Simulation summary

Si4GeC3 in P-43m, No. 215 was studied in PET-OMat-S (machine-learned potential), where its V/N equals 12.9 A^3/atom.
Within SevenNet-l3i5 (machine-learned potential), IrRuRh3NiAl6 in Fmmm, No. 69 is found to have a V/N of 13.4 A^3/atom.
Bi5SbTe9 in Cm, No. 8 was studied in r2SCAN+D3(BJ), where its V/N equals 34.7 A^3/atom.
Within GGA-PBEsol, the cesium potassium sulfide CsKS3 in Cmc2_1, No. 36 is found to have a V/N of 29.5 A^3/atom.
Within MACE-MPA-0+D3(BJ) (machine-learned potential), Hf5ZrSi2O16 in I-4m2, No. 119 is found to have a V/N of 10.5 A^3/atom.
Within r²SCAN, YSc2AlN4 in P2/m is found to have a V/N of 11.6 A^3/atom.
the In-Pb-Al compound InPbAl4 in P2/m, No. 10 was studied in DFT-LDA, where its V/N equals 20.1 A^3/atom.
fcc iridium was studied in r²SCAN, where its V/N equals 14.2 A^3/atom. Experiment gives it a volume of 14.15 Å³/atom (diffraction).